BaCaW2O8 (barium calcium tungsten oxide) [I-4, No. 82], at 5 GPa; PBEsol; electron band mass 2.07 mₑ
rock-salt sodium hydride, +2% biaxial strain in the (001) plane, other dimensions held; PET-OMat-S (machine-learned potential) (remark: without LO-TO splitting); maximum zone-center phonon frequency (no LO-TO splitting) 498 cm⁻¹ [measured: unstrained NaH (Fm-3m): highest zone-centre phonon 500.3 cm⁻¹ (powder, zone-centre TO phonon)]
IGZO [R3m, No. 160]; CHGNet 0.3.0 (machine-learned potential); average volume per atom 12.2 Å³ per atom
Li2TaOsO6 (lithium tantalum osmium oxide) [R3, No. 146]; PBEsol; average volume per atom 10.3 Å³ per atom
ordered Sn0.5Si0.5O2 [Pmn21, No. 31], -1% biaxial strain in the (001) plane; rigid-ion Morse (force field); average volume per atom 10.0 Å³ per atom
sodium bismuth sulfide [R-3m, No. 166], +1.6% biaxial strain in the (0001) plane, other dimensions held; PBEsol; static dielectric constant ε0 48.4
CoSnS3 (cobalt tin sulfide) [R3c, No. 161], spins ferromagnetic; PBEsol; net magnetization 0.17 Bohr magnetons per atom
HfSnTe4 (hafnium tin telluride), nanosheet; HSE06; calculated band gap Eg 0.00 eV
lithium zinc thiophosphate [I-4, No. 82], -3% biaxial strain in the (001) plane; PBEsol; lattice constant a 5.552 angstrom; length of lattice vector c 9.233 angstrom; density 2.702 g cm⁻³; mean distance to the closest neighbouring atom 2.136 angstrom; shortest center-to-vertex distance in the P coordination polyhedron 2.051 angstrom; distance from phosphorus to the furthest atom in its first coordination sphere 2.051 angstrom [measured: unstrained LiZnPS4 (I-4): a = 5.738, c = 8.914 Å (diffraction)]
Co-Fe compound CoFe [Imma, No. 74]; PBEsol; average volume per atom 10.9 Å³ per atom [measured: CoFe (Pm-3m): volume 11.66 Å³/atom (diffraction)]
Nb-Mo-Al compound NbMoAl4 [F222, No. 22]; SevenNet-l3i5 (machine-learned potential); lowest ω_opt(Γ) (< 0 if imaginary) -34.48 cm⁻¹
ZrAlB4 (zirconium aluminum boride) [Pmmm, No. 47], +2% biaxial strain in the (001) plane, other dimensions held; PBE (remark: without LO-TO splitting); maximum zone-center phonon frequency (no LO-TO splitting) 909 cm⁻¹